DFT results

We ran rev-vdW-DF2 on C2 Nb1 Si1 (R3m, rhombohedral) and found that its lowest optical phonon frequency at Γ (imaginary shown as negative) is -65.04 cm⁻¹.
We ran HSE on As2 Ga1 In1 O1 Rb2 (Cm, monoclinic) and found that its calculated smallest valence-to-conduction band gap at the same k-point is 1.643 eV.
We ran HSE06+D3(BJ) on C4 O6 (P2_1/c, monoclinic) and found that its calculated smallest valence-to-conduction band gap at the same k-point is 4.939 eV.
When NiGe2F6 (C2/m) is calculated with MS1, the net magnetic moment μ is 0.22 μ_B/atom.
When Cd5 S4 Se1 (R3m, rhombohedral) is calculated with LAK, the calculated band-gap energy is 1.49 eV.
We ran GGA-PBEsol on spinel CoCr2O4 (remark: not the ground state) and found that its calculated band-gap energy is 0.00 eV. In the lab, CoCr2O4 (Fd-3m) shows a band gap of 2.5 eV (single crystal, 10 K, optical conductivity onset from reflectivity).
We ran rVV10 on Bi1 Cu1 Fe1 (P4/nmm, tetragonal) and found that its polycrystalline longitudinal sound velocity is 3.319 km/s, its aggregate shear-wave velocity VS is 1.747 km/s and its Debye temperature from elastic wave velocities is 221.0 K.
We ran LDA on CrIr7 (Fm-3m) (-1.5% biaxial strain in the (111) plane) and found that its V/N is 13.2 Å3/atom.
When NpN (Fm-3m) is calculated with r²SCAN (remark: doubtful), the V/N is 15.2 Å3/atom.
We ran SevenNet-l3i5 (machine-learned potential) on Ti2Cu3 (I4/mmm) (-1% biaxial strain in the (001) plane) and found that its ΔE vs. the undeformed cell is 0.912 meV atom⁻¹ and its mean biaxial stress (tension positive) is -1.032 GPa.
When Al5 As1 In2 P6 (R3m, rhombohedral) (+1.5% biaxial strain parallel to (11-20), zero out-of-plane strain) is calculated with GGA-PBEsol, the calculated band-gap energy is 1.13 eV.
When Mo3 Pt5 (P4/mmm, tetragonal) is calculated with vdW-DF3-opt1, the V/N is 15.1 Å3/atom.